## Co2Ge3, (010) film, about 10 Å thick, with Si for the outermost Ge
PBEsol results
average distance from each atom to its closest neighbor: 2.241 Å
thickness between the outermost atoms: 7.509 Å
first-neighbor distance from a substitutional site to the film's host atoms: 2.199 Å

## Ca2Pd6Sn [P-3m1], (0001) surface, 6.0 Å film
WC results
near-Fermi-level density of states (DOS, window half-width ≈ 0.2 eV): 0.276 states/eV per atom

## CaLaPd4Ga2 [P-6m2], (11-20) surface, 8.7 Å film
HSE06 results
remark: doubtful: it includes the strain energy of another functional's geometry
surface energy σ: 1.07 J/m^2

## AgGaSSe [I212121], Sb substituting for Se, 10% Sb
PBEsol results
calculated energy separation between the highest filled and lowest empty states: 0.000 eV
calculated widest band gap in the vicinity of the Fermi level: 0.206 eV
observed: AgGaSSe (alloy, I-42d): band gap 2.33 eV (nanostructure, UV-vis absorption edge extrapolation)

## Hg₄Zn₄SeSTe₆ [P1]
r2SCAN50 results
remark: doubtful: it includes the strain energy of another functional's geometry
energy relative to the composition-weighted average of Hg₂Zn₂STe₃ and Hg₂Zn₂SeTe₃ in their Cm forms: 0.146 meV per atom

## Pt₅Ni₄Cu(110) [P4/mmm], 7.6 Å thin film
r2SCAN+rVV10 results
surface energy σ: 2.57 J/m^2

## anti-ThCr2Si2-type Gd₂BiO₂, Ce_Gd defect, 10% Ce-doped
PBEsol results
near-Fermi-level density of states (DOS, window half-width ≈ 0.4 eV): 0.629 states/eV per atom
net spin magnetisation per cell: 62.89 μB
largest single-site spin moment (m_max): 6.752 μB

## C15 TiCo2 [Fd-3m], La substituting for Ti, 1 in 8
SOGGA results
substitutional energy: 1.71 eV

## PtNiGa(110) [C2/m], 10.2 Å thin film
r2SCAN results
surface energy σ: 1.93 J/m^2

## CuBiSF₂(100) [Cmcm], 5.8 Å thin film
r2SCAN results
electron affinity χ: 3.86 eV

## CaIn₃Bi₂(001) [C2/c], 13.2 Å thin film
r2SCAN results
work function Φ: 3.99 eV

## Y₂PdGa₂(010) [C2/m], 4.3 Å thin film
r2SCAN results
near-Fermi-level density of states (DOS, window half-width ≈ 0.2 eV): 0.817 states/eV per atom

## PdNi₃(112̄0) [R3̄m], 7.7 Å thin film
r2SCAN results
magnetization M: 0.64 μ_B/atom

## Rh₂CuNiAl₂ [Fmm2]
r2SCAN results
near-Fermi-level density of states (DOS, window half-width ≈ 0.4 eV): 0.603 states/eV per atom
energy relative to the composition-weighted average of RhCuAl and RhNiAl in their Fmmm forms: 21.32 meV per atom

## VNi(110) [P4/nmm], 10.4 Å thin film
WC results
work function Φ: 4.47 eV

## Zr₂N(101) [I4₁/amd], 8.1 Å thin film
r2SCAN results
near-Fermi-level density of states (DOS, window half-width ≈ 0.2 eV): 0.944 states/eV per atom